| Crystal | Symmetry | Case | Method | Remark | Result | experimental value |
|---|---|---|---|---|---|---|
| Ge5Si | P-62m | (10-10) surface, 11.9 Å film, hydrogen-capped | HSEsol | - | electron affinity χ 3.31 eV | - |
| Hf2SnSSe5 | Cm | Sb substituting for Se (site 3 of 3), 1 in 30 | HSE06+D3(BJ) | doubtful | calculated largest spacing between adjacent energy levels near the Fermi level 0.217 eV; calculated energy gap between occupied and unoccupied states 0.000 eV | - |
| rock-salt InSb | Fm-3m | - | r²SCAN | - | volume 28.2 Å3/atom | InSb (F-43m): volume 33.85 Å³/atom (diffraction) |
| NaAlP2S6 | Fdd2, No. 43 | - | TM | - | calculated largest spacing between adjacent energy levels near the Fermi level 2.805 eV; calculated energy gap between occupied and unoccupied states 2.805 eV | - |
| ScAg8 | I4/mmm, No. 139 | - | r²SCAN | - | DOS near EF (about ±0.4 eV) 0.471 states/eV per atom | - |
| CoPTe | P21/c, No. 14 | - | MACE-MPA-0 (machine-learned potential) | - | E_f -0.33 eV per atom | - |
| CaAgF4 | C2/c | neutral Ag vacancy, 24-atom cell | HSEsol | - | calculated largest spacing between adjacent energy levels near the Fermi level 4.309 eV; calculated energy gap between occupied and unoccupied states 0.094 eV; net spin magnetic moment per cell 1 μ_B; highest spin magnetic moment among all atomic sites 0.339 μ_B | - |
| Ba2MgF6 | I4/mmm, No. 139 | - | GGA-PBEsol | - | E_f -3.77 eV per atom | - |
| PtNiCu2Al6 | Cm, No. 8 | (010) facet, t_film = 6.2 Å | MS0 | - | WF 4.71 eV | - |
| W3MoN4 | Pmn21 | (110) surface, 8.1 Å film | r²SCAN | - | WF 3.83 eV | - |
| TiWMo2Co12 | P-6m2, No. 187 | rhenium atom occupying a molybdenum lattice site, site fraction 1/6 | r²SCAN | - | energy of substitution 0.05 eV | - |
| Mo5CuAl2 | P-4m2, No. 115 | neutral molybdenum-on-copper antisite, periodic cell with 32 atoms | HSE | - | DOS near EF (about ±0.4 eV) 0.439 states/eV per atom | - |